Calculated properties

compound & symmetry & case & measured & method & calculated energy gap [eV] \\
\hline
wurtzite SiGe & P6$_{3}$mc, #186 & (11$\bar{2}$0) surface plane, 9.9 Å film, hydrogen-capped & Si0.5Ge0.5 (alloy, amorphous): optical gap 1.45 eV (film, hydrogenated a-Si,Ge:H, about 50 at.% Ge, glow discharge, Tauc plot) & PBE0@PBE & 2.59 \\
Ge$_{2}$N$_{2}$O & Imm2, #44 & (110) surface plane, 11.8 Å film & - & HSE06@PBE & 2.91 \\
In$_{2}$AlBP$_{4}$ & Cm, #8 & - & - & HSE06 hybrid DFT & 1.05 \\
Ta$_{2}$NbN$_{3}$ & P$\bar{6}$, #174 & - & - & r2SCAN meta-GGA & 0.00 \\
Hf$_{3}$ZrO$_{8}$ & Amm2, #38 & - & - & AM05 & 4.29 \\
Si$_{9}$C & Imm2, #44 & (100) surface plane, 5.5 Å film & - & DFT-LDA & 0.00 \\
beta-zirconium nitride chloride & - & - & band gap 3.0 eV & HSEsol & 2.73 \\
antimony oxybromide & P4/nmm, #129 & - & - & PBE0@PBE & 3.04 \\
GaAlPSb & R3m, #160 & (11$\bar{2}$0) surface plane, 8.3 Å film & - & DFT (PBEsol) & 0.86 \\
LaSO & Cmce, #64 & (110) surface plane, 8.0 Å film & bulk LaSO (Cmce): band gap 2.56 eV (powder, diffuse reflectance) & HSE06@PBE & 3.02 \\
alpha-germanium selenide & - & two-dimensional structure, 3 layers & GeSe (Pnma): band gap 1.26 eV (nanostructure, 4 layers, diffuse reflectance) & DFT (PBE) & 0.91 \\
CsCd$_{4}$As$_{3}$ & R$\bar{3}$m, #166 & (11$\bar{2}$0) surface plane, 4.5 Å film & - & DFT (PBEsol) & 1.10 \\